Computed values

BaS$_2$O$_6$ (R3) by PBEsol+D3(BJ) => directionally averaged hole effective mass (harmonic mean) 1.796 m0
CaMg2S3 (Immm) by DFT (PBEsol) => directionally averaged hole effective mass (harmonic mean) 0.533 m0, polycrystalline shear modulus in the Voigt-Reuss-Hill approximation 46.42 GPa, polycrystalline Young's modulus (Hill) 114.3 GPa, Poisson's ratio (Hill) 0.232, polycrystalline longitudinal sound velocity 7.041 km/s
Fr2NaGaCl6 (Fm-3m) by r2SCAN+D3(BJ)-ATM (remark: doubtful) => directionally averaged hole effective mass (harmonic mean) 1.871 m0
In2Ga3Al2P7 (R3m) by r2SCAN meta-GGA => directionally averaged hole effective mass (harmonic mean) 0.348 m0
InGaTe5 (I-4) by DFT (PBEsol) => directionally averaged hole effective mass (harmonic mean) 0.290 m0, polycrystalline shear modulus in the Voigt-Reuss-Hill approximation 17.05 GPa, polycrystalline Young's modulus (Hill) 40.26 GPa, Γ-point frequency of the computational cell's topmost phonon branch 207.8 cm-1, formation energy referenced to the I4/m phases of Ga$_2$Te$_5$ and In$_2$Te$_5$ 4.806 meV per atom, Poisson's ratio (Hill) 0.180
Li$_2$CuSbS$_4$ (I$\bar{4}$) by r2SCAN meta-GGA => directionally averaged hole effective mass (harmonic mean) 0.806 m0, Γ-point frequency of the computational cell's topmost phonon branch 379.1 cm-1, formation energy referenced to the I$\bar{4}$2m phases of Cu$_3$SbS$_4$ and Li$_3$SbS$_4$ 1.612 meV per atom
ordered PbSnSe$_{0.5}$Te$_{1.5}$ (R$\bar{3}$m) by r2SCAN+rVV10 (remark: doubtful) => directionally averaged hole effective mass (harmonic mean) 0.067 m0
manganese thiochromite (P$\bar{1}$) by r2SCAN meta-GGA (remark: doubtful) => directionally averaged hole effective mass (harmonic mean) 1.131 m0, polycrystalline shear modulus in the Voigt-Reuss-Hill approximation 44.08 GPa, polycrystalline Young's modulus (Hill) 110.1 GPa, Γ-point frequency of the computational cell's topmost phonon branch 366.1 cm-1, maximum local spin moment 4.333 Bohr magnetons, Poisson's ratio (Hill) 0.248; vs experiment: MnCr2S4 (Fd-3m): ordered moment 4.7 μB (for Mn, at 4.2 K, by neutron diffraction)
YSc$_2$In$_3$Te$_4$S$_2$ (C2) by HSE06 hybrid DFT => directionally averaged hole effective mass (harmonic mean) 0.327 m0
K$_2$Zn$_2$STe$_2$ (C2/m) by r2SCAN+D4 => directionally averaged hole effective mass (harmonic mean) 0.509 m0
Mg2AlNO2 (Cmc21) by MS1 (remark: doubtful) => directionally averaged hole effective mass (harmonic mean) 4.740 m0
AgIrS$_2$ (R$\bar{3}$m) by DFT-LDA => directionally averaged hole effective mass (harmonic mean) 0.642 m0